First-principles data

[revPBE+D3] chromium tetraphosphide in #15: lattice constant a = 5.109 Å, lattice constant b = 10.552 Å, lattice constant c = 5.538 Å, cell angle β = 109.90 degrees [experiment: a = 5.192, b = 10.761, c = 5.77 Å (powder X-ray diffraction, on the paper's own axes)]
[SCAN] B11 TiAu: lattice constant a = 3.328 Å, lattice constant c = 5.972 Å [experiment: a = 3.33 Å (TiCu type (B11), room-temperature phase)]